At the DFT (PBEsol) level, monoclinic HfZrO<sub>4</sub> [P2<sub>1</sub>] (biaxial ε<sub>∥</sub> = +1.2%, (001) plane) shows a distance from Hf to its farthest first-shell neighbor of 2.240 Å and an ε<sub>⊥</sub> (normal to the (001) plane) of -0.826 %.

At the revPBE+D3(BJ) level, rhombohedral BaCdF<sub>4</sub> [R-3m] shows a C<sub>33</sub> of 104.7 GPa and a C<sub>44</sub> of 29.08 GPa.

At the r²SCAN+rVV10 level, PdSbI [Pca21] shows a DOS within ~0.4 eV of E<sub>F</sub> of 0.502 states/eV per atom.

At the DFT (PBE) level, a two-dimensional structure of W<sub>2</sub>SSe<sub>3</sub> (ε<sub>biax</sub> = -0.5% in plane) shows an average nearest-neighbour interatomic distance of 2.520 Å, a thickness between the outermost atoms of 3.849 Å, a minimum first-shell coordination distance d<sub>min</sub> of W of 2.463 Å and a distance from W to its farthest first-shell neighbor of 2.803 Å.

At the optB88-vdW level, trigonal SnWS<sub>2</sub>Se<sub>2</sub> [P3m1] shows a C<sub>33</sub> of 39.19 GPa, a C<sub>44</sub> of 10.61 GPa and a ν<sub>H</sub> of 0.254.

According to MACE-MPA-0 (machine-learned potential), orthorhombic ZrSi [Cmmm] has a lowest Γ-point phonon frequency excluding acoustic modes (imaginary reported as negative) of 106.9 cm-1.

At the vdW-DF-C09 level, trigonal Pt<sub>2</sub>Se<sub>3</sub>Te [P3m1] (biaxial ε<sub>∥</sub> = -0.8%, (0001) plane) shows an average volume per atom of 21.6 Å3/atom.

According to PBE+D3(BJ), α-BiI (initialized in form 2 of C2/m) has a calculated lowest direct band-gap energy E<sub>dir</sub> of 0.539 eV. As measured, BiI (C2/m) has a band gap of 0.17 eV (roughly, a direct gap, at 80 K, by angle-resolved photoemission, on a single crystal).

At the SevenNet-0 (machine-learned potential) level, rhombohedral Al<sub>2</sub>AsSb [R3m] (+3% strain applied along the [11-20] axis) shows an elastic strain energy of 3.999 meV per atom and a uniaxial stress (tension positive) of 1.592 GPa.

At the DFT (PBEsol) level, tetragonal Zr<sub>3</sub>Ti<sub>3</sub>In<sub>2</sub>C<sub>2</sub> [P-4m2] shows a DOS within ~0.2 eV of E<sub>F</sub> of 0.636 states/eV per atom.

At the DFT (PBE) level, hexagonal WP [P-6m2] shows an average volume per atom of 14.7 Å3/atom. Experiment gives WP (Pnma) a volume of 14.39 Å³/atom (diffraction).

According to DFT (PBEsol), orthorhombic Sc<sub>3</sub>AlN<sub>4</sub> [Cmmm] (biaxial ε<sub>∥</sub> = +1.6%, (001) plane) (remark: without LO-TO splitting) has a highest-frequency Γ mode without LO–TO splitting of 673 cm-1.